Simulation summary

[r2SCAN+D3(BJ)] tetragonal Sr8Bi4OF2 (I4/mmm): theoretical widest gap near the Fermi level = 1.267 eV, theoretical gap between filled and empty levels = 1.267 eV
[LDA] Hf2SSe3, As substituting for S in a sheet, 12.5% As: theoretical widest gap near the Fermi level = 0.580 eV, theoretical gap between filled and empty levels = 0.000 eV
[DD-RSH-CAM] beta-UCdO4, neutral oxygen vacancy (VO) (3-fold site), supercell size: 24 atoms (remark: doubtful): theoretical widest gap near the Fermi level = 3.296 eV
[B3PW91] rhombohedral BeHg6Te7 (R3): theoretical widest gap near the Fermi level = 0.930 eV, theoretical gap between filled and empty levels = 0.930 eV
[DSH] cubic RbVN2 (Fd-3m), niobium dopant on a vanadium site (Nb(V)), doped with 6.25% niobium (remark: doubtful: the k-mesh, or the interpolation on it, may be too coarse): theoretical widest gap near the Fermi level = 1.444 eV, theoretical gap between filled and empty levels = 1.444 eV
[DD-r2SCANH+SOC] argutite (GeO2), lead dopant on a germanium site (PbGe), doped with 6.25% lead: theoretical widest gap near the Fermi level = 4.628 eV, theoretical gap between filled and empty levels = 4.628 eV; vs measured: undoped GeO2 (rutile, P42/mnm): band gap = 4.68 eV (10 K, optical absorption)
[HSE06] triclinic MnGa2S2Se2 (P1), neutral sulfur self-interstitial (S(i)), supercell size: 35 atoms: theoretical widest gap near the Fermi level = 2.384 eV, theoretical gap between filled and empty levels = 2.384 eV, net spin moment of the cell = 25 μB, largest spin moment on one atom = 4.524 μB
[HSE06+D3(BJ)] monoclinic AgCrO3F (C2/m), nitrogen dopant on an oxygen site (NO) (1-fold site), doped with 16.7% nitrogen (remark: doubtful): theoretical widest gap near the Fermi level = 1.301 eV